- CuBa2TeO6 (C2/m): vdW-DF2 (remark: it relaxed far from the starting structure; in its own antiferromagnetic order) magnetic moment 0.00 μB/atom
- Li2Mo2O5(SeO3)2 (Pmn21): PBEsol formation energy -1.66 eV/atom
- HT-CoLiO2: r²SCAN+D3 (remark: the highest polar mode's) TO phonon at Γ 592 cm⁻¹
- defect chalcopyrite ZnGa<sub>2</sub>Se<sub>4</sub>: vdW-DF2 volume 27.1 Å³/atom
- hexagonal LuMnO<sub>3</sub> (P6<sub>3</sub>cm): optB88-vdW computed band gap 0.61 eV [observed: band gap 1.1 eV (single crystal, onset of optical conductivity)]
- rock-salt MgS (Fm-3m): r²SCAN+D4 bulk modulus 82 GPa [observed: bulk modulus 78.9 GPa (powder, high-pressure equation of state)]
- delafossite CoPdO2 (R-3m): revPBE isotropic shear modulus 82.1 GPa, isotropic Young's modulus 215 GPa, isotropic Poisson's ratio 0.309, elastic constant C11 286 GPa, elastic constant C12 106 GPa, elastic constant C13 119 GPa
- zircon-type YbVO<sub>4</sub>: LAK formation energy -3.13 eV/atom
- thorium nitride (Th<sub>3</sub>N<sub>4</sub>) (R-3m): HSE06 computed band gap 2.39 eV [observed: band gap 1.7 eV]
- KYbW2O8 (C2/c): r²SCAN0 spin moment of Yb 1.00 μB
- CuAl2-type Zr<sub>2</sub>Ni: HSE06+D3 (remark: from a calculation that gave no moduli) elastic constant C11 181 GPa, elastic constant C12 160 GPa, elastic constant C13 89.9 GPa, elastic constant C33 190 GPa, elastic constant C44 26.8 GPa, elastic constant C66 -5.5 GPa [observed: C11 159 GPa (CuAl2 (C16) type), C12 128.2 GPa (single crystal, 293 K), C13 85.7 GPa (single crystal, 293 K), C33 147 GPa (CuAl2 (C16) type), C44 23.99 GPa (single crystal, 293 K), C66 9.66 GPa (single crystal, 293 K)]
- argutite (GeO<sub>2</sub>): revTPSS isotropic shear modulus 134 GPa, isotropic Young's modulus 338 GPa, isotropic Poisson's ratio 0.260, elastic constant C11 297 GPa, elastic constant C12 179 GPa, elastic constant C13 171 GPa [observed: shear modulus 150.8 GPa (rutile structure, 298 K, isotropic average), Young's modulus 378 GPa (tetragonal, isotropic average), Poisson's ratio 0.26 (tetragonal), C11 337.2 GPa (single crystal, ultrasonics), C12 188.2 GPa (rutile structure, 298 K), C13 187.4 GPa (single crystal, ultrasonics)]